First-principles data

Cd3ZnTe4 (Amm2, No. 38) (+1.5% uniaxial strain parallel to [100]) was studied in PET-OMat-S+D3(BJ) (machine-learned potential), where its lowest optical-branch frequency at the BZ center (negative for an imaginary mode) equals 19.89 cm⁻¹.

Within r2SCAN, ReIr5 (Cmmm) (+3% biaxial strain in the (001) plane) is found to have a lowest optical-branch frequency at the BZ center (negative for an imaginary mode) of 63.35 cm⁻¹.

Within r2SCAN, CuCNS (P6_3mc, No. 186) is found to have a lowest optical-branch frequency at the BZ center (negative for an imaginary mode) of 30.87 cm⁻¹.

Within PBEsol, Ta2Nb4C3 (P-3m1, No. 164) is found to have a lowest optical-branch frequency at the BZ center (negative for an imaginary mode) of 53.60 cm⁻¹, an ab-plane electron-phonon resistivity at 300 K of 27.38 μΩ-cm, a phonon resistivity ρph parallel to c at T = 300 K of 25.40 μΩ-cm, a dimensionless electron–phonon coupling λel-ph of 0.286 and an electron mean free path at 300 K of 11.28 nm.

Within GAM, c-Zr3N4 (I-43d) is found to have a lowest optical-branch frequency at the BZ center (negative for an imaginary mode) of 107.0 cm⁻¹.

Within HSE06, RbLiCd3O4 (Cm, No. 8) is found to have a lowest optical-branch frequency at the BZ center (negative for an imaginary mode) of 58.77 cm⁻¹.

TiPtS2Se2 (P-3m1, No. 164) was studied in LDA, where its lowest optical-branch frequency at the BZ center (negative for an imaginary mode) equals 47.14 cm⁻¹.

Within r2SCAN, Ca2PbTe3 (P-3m1, No. 164) is found to have a lowest optical-branch frequency at the BZ center (negative for an imaginary mode) of 47.16 cm⁻¹, a Tr(κL)/3 at 300 K of 1.702 W m-1 K-1, a 300 K lattice thermal conductivity (LTC) transverse to the c axis of 1.762 W m-1 K-1, a lattice thermal conductivity parallel to c (300 K) of 1.582 W m-1 K-1 and a Tr(κL)/3 at 300 K with zero isotopic mass variance of 1.720 W m-1 K-1.

Within r2SCAN+D3(BJ), CsRbSrTe2O8 (R3m, No. 160) is found to have a lowest optical-branch frequency at the BZ center (negative for an imaginary mode) of -66.33 cm⁻¹, a ⟨ε∞⟩ of 2.911, a directionally averaged long-wavelength refractive index of 1.706 and a double refraction (ne − no) of -0.016.

Within SevenNet-0 (machine-learned potential), Ge3Si3C2 (Pmm2, No. 25) (under 1.5 GPa pressure) (remark: doubtful: it relaxed to a cell whose proportions differ from the given one's by over 8%) is found to have a lowest optical-branch frequency at the BZ center (negative for an imaginary mode) of 86.39 cm⁻¹.

Within SevenNet-l3i5 (machine-learned potential), Nb4V2C3 (P31m) is found to have a lowest optical-branch frequency at the BZ center (negative for an imaginary mode) of 150.6 cm⁻¹.

tetragonal zircon bismuth vanadium tetraoxide (I4_1/amd, No. 141) was studied in r2SCAN, where its lowest optical-branch frequency at the BZ center (negative for an imaginary mode) equals 64.87 cm⁻¹, its Tr(κL)/3 at 300 K equals 1.903 W m-1 K-1, its 300 K lattice thermal conductivity (LTC) transverse to the c axis equals 1.602 W m-1 K-1, its lattice thermal conductivity parallel to c (300 K) equals 2.505 W m-1 K-1 and its Tr(κL)/3 at 300 K with zero isotopic mass variance equals 1.904 W m-1 K-1. In the lab, BiVO4 (C2/c) shows a thermal conductivity of 1.74 W/(m K) (polycrystal, 96% dense, 295 K, laser flash diffusivity with DSC heat capacity).

Within PBEsol, SrCaAl2Si2O8F2 (C2, No. 5) ((010)-plane biaxial strain: -1.5%) is found to have a lowest optical-branch frequency at the BZ center (negative for an imaginary mode) of 66.80 cm⁻¹, a ⟨ε∞⟩ of 2.993 and a directionally averaged long-wavelength refractive index of 1.730.

Within HSE06, Mg4NiRh (Cmmm) (-2% biaxial strain in the (010) plane) is found to have a lowest optical-branch frequency at the BZ center (negative for an imaginary mode) of 144.5 cm⁻¹.

Within PET-MAD-S 1.6 (machine-learned potential), PNO (I2_12_12_1, No. 24) ((010)-plane biaxial strain: -1%) is found to have a lowest optical-branch frequency at the BZ center (negative for an imaginary mode) of 227.0 cm⁻¹, a Tr(κL)/3 at 300 K of 54.52 W m-1 K-1 and a Tr(κL)/3 at 300 K with zero isotopic mass variance of 54.59 W m-1 K-1.

Within PBEsol, CdBiS2I (C2/m, No. 12) is found to have a lowest optical-branch frequency at the BZ center (negative for an imaginary mode) of 32.02 cm⁻¹, a ⟨ε∞⟩ of 10.04 and a directionally averaged long-wavelength refractive index of 3.168.

Within r2SCAN, Y2MnRe3Al4C2 (Fmmm, No. 69) (lattice fixed to that of Y2MnFe3Al4C2) is found to have a lowest optical-branch frequency at the BZ center (negative for an imaginary mode) of 55.65 cm⁻¹.

Ba2ReH7 (Cm, No. 8) was studied in HSE06, where its lowest optical-branch frequency at the BZ center (negative for an imaginary mode) equals 32.29 cm⁻¹.

Ta2NbW5 (P-4m2, No. 115) was studied in HSE06, where its lowest optical-branch frequency at the BZ center (negative for an imaginary mode) equals 119.8 cm⁻¹.

Within MACE-MPA-0 (machine-learned potential), IrNiCu (P3m1, No. 156) is found to have a lowest optical-branch frequency at the BZ center (negative for an imaginary mode) of 96.15 cm⁻¹.

Within PBEsol, Cs2AuI (R-3m, No. 166) is found to have a lowest optical-branch frequency at the BZ center (negative for an imaginary mode) of 39.80 cm⁻¹, a ⟨ε∞⟩ of 3.330, a directionally averaged long-wavelength refractive index of 1.825 and a double refraction (ne − no) of 0.005.

Within PBEsol, Y2ZnIn (P4/mmm) (-1.2% uniaxial strain along [001]) is found to have a lowest optical-branch frequency at the BZ center (negative for an imaginary mode) of 104.5 cm⁻¹.

BaPb2SnTe4 (P2/m, No. 10) was studied in r2SCAN, where its lowest optical-branch frequency at the BZ center (negative for an imaginary mode) equals -56.90 cm⁻¹.

Within PET-OMAD-S+D3(BJ) (machine-learned potential), rhombohedral zinc thioindate ((0001) plane strained biaxially by +1.5%, remaining dimensions unchanged) is found to have a lowest optical-branch frequency at the BZ center (negative for an imaginary mode) of 33.51 cm⁻¹.